SevenNet-0 (machine-learned potential) run on ThNF (R-3m) finished: atomic volume = 15.8 Å^3/atom
MACE-MPA-0 (machine-learned potential) run on thortveitite-type Zn2P2O7 finished: atomic volume = 11.2 Å^3/atom [expt.: Zn2P2O7 (C2/c): volume 10.96 Å³/atom (diffraction)]
Stillinger-Weber (force field) run on Zn7HgSe7Te (P3m1) finished: atomic volume = 24.2 Å^3/atom
r2SCAN run on La2Pt3Hg3 (Amm2), (001)-plane biaxial strain: -2.4% finished: atomic volume = 22.9 Å^3/atom
HSE03+SOC run on Sc3HfCd4 (P4/mmm) finished: atomic volume = 21.8 Å^3/atom
r2SCAN run on TlPbI3 (Cmcm) finished: atomic volume = 42.3 Å^3/atom [expt.: volume 40.81 Å³/atom (diffraction)]
PET-OMAD-S (machine-learned potential) run on Mg3Zn4Si2 (P-62m) finished: atomic volume = 16.5 Å^3/atom
r2SCAN+D4 run on Sb2STe2 (P2/m) finished: atomic volume = 30.2 Å^3/atom